DFT results

formula  symmetry  system  theory  remark  result  observed
CGeSi2  #186  under biaxial strain of -1.5% in the (0001) plane  rMGGAC  -  near-Fermi-level density of states (DOS, window half-width ≈ 0.2 eV) 0.146 states/eV per atom  -
Tl2HgTe2  P21/m  -  HSE06  -  near-Fermi-level density of states (DOS, window half-width ≈ 0.2 eV) 0.344 states/eV per atom  -
Ag2MgSe4Sn  #121  -  HSEsol  -  B0 52 GPa  -
AsB4N3  #156  under biaxial strain of -1.2% in the (0001) plane  GFN1-xTB (tight binding)  -  V/N 7.6 A^3/atom  -
Ga2V2Y  #139  20 GPa  HSE06  -  V/N 15.3 A^3/atom  -
Ta2S5  C2/c  -  r2SCAN  -  lowest Γ-point phonon frequency excluding acoustic modes (imaginary reported as negative) 48.31 1/cm  -
B6Nb2Zn  #191  -  HSEsol  -  V/N 8.9 A^3/atom  -
HgPd10Zn  #12  -  rev-vdW-DF2  -  calculated Eg 0.00 eV  -
Si3Sn  #164  6 GPa  PBEsol  -  calculated Eg 0.00 eV  -
BCo2Ga2La  #123  -  AM05  doubtful: it includes the strain energy of another functional's geometry  ΔHf -0.48 eV per atom  -
KSe4TeTl  #8  under biaxial strain of +1.6% in the (001) plane  PET-OMat-S (machine-learned potential)  -  V/N 31.9 A^3/atom  -
AgCdNaO4Sn  #82  -  PBEsol  -  V/N 15.9 A^3/atom  -
Br4Cu2KLi  #23  +1% strain along the [010] axis, no transverse cell relaxation  r2SCAN  -  calculated Eg 2.34 eV  -
Ge2TaTi2Zr  #99  -  PBEsol  -  V/N 16.7 A^3/atom  -
In2Ga2P3Sb  R3m  on the lattice of In2Ga2As3Sb  PET-OMAD-S (machine-learned potential)  without LO-TO splitting  ω_max(Γ) 314 1/cm  -
PbS4Sn2Zn  #8  -  r2SCAN  -  calculated lowest direct band-gap energy E_dir 1.446 eV  -
SrHOI  P63mc  -3% biaxial strain in the (0001) plane  HSE06+BSE  -  RI at 589 nm (incl. excitons) 2.035  -
GeSi3  #10  under biaxial strain of -1% in the (010) plane  HSE06  -  calculated Eg 0.70 eV  -
Hg2Zn3SSe4  R3m  +3.6% biaxial strain in the (11-20) plane  r2SCAN  -  unit cell dimension a 4.184 Å; c-axis length 52.57 Å; density ρ 6.112 g/cm3; ⟨dNN⟩ 2.513 Å; shortest S nearest-neighbour distance 2.359 Å; maximum distance from S to its first-shell neighbors 2.596 Å  -
BTi  #11  -  MS-PBEl  -  near-Fermi-level density of states (DOS, window half-width ≈ 0.4 eV) 0.527 states/eV per atom  -
Bi2O2Te  #139  under uniaxial strain of +1% in the [001] direction  r2SCAN  -  unit cell dimension a 3.980 Å; c-axis length 12.92 Å; density ρ 9.372 g/cm3; ⟨dNN⟩ 2.563 Å; shortest Bi nearest-neighbour distance 2.341 Å; maximum distance from Bi to its first-shell neighbors 2.341 Å  unstrained Bi2O2Te (tetragonal layered, I4/mmm): a = 3.98, c = 12.7 Å
AuBi3Co  #11  under biaxial strain of +1% in the (001) plane  PBEsol  without LO-TO splitting  ω_max(Γ) 233 1/cm  -
IMgNSr  #186  -  PBEsol  without LO-TO splitting  ω_max(Γ) 464 1/cm  -
AgBiO2  C2/m  -  SevenNet-l3i5 (machine-learned potential)  -  highest phonon frequency at q = 0 for the cell used in the calculation 525.2 1/cm  -
Hf3S2Se2Te2  #156  -  LDA  -  near-Fermi-level density of states (DOS, window half-width ≈ 0.2 eV) 0.224 states/eV per atom  -
Pt3S8Zr  #164  in the Hf3ZrS8 lattice  r2SCAN+D3(BJ)  without LO-TO splitting  ω_max(Γ) 334 1/cm  -
SrCaCu2Ga2  P-3m1  -  PBEsol  -  B0 53 GPa  -
KMgAuSe2  P2/c  -  optB88-vdW  doubtful  hole effective mass (harmonic mean over directions) 0.894 m₀  -
Ge3S4Se4Si  #1  -  r2SCAN  -  V/N 25.8 A^3/atom  -
Li3SbSe4  P-43m  -  DD-RSH-CAM  -  calculated lowest direct band-gap energy E_dir 4.066 eV  -
AlLaSe2  #11  -  r2SCAN  -  hole effective mass (harmonic mean over directions) 0.440 m₀  -
Co2HfSi2  #69  -  r2SCAN  -  V/N 13.1 A^3/atom  -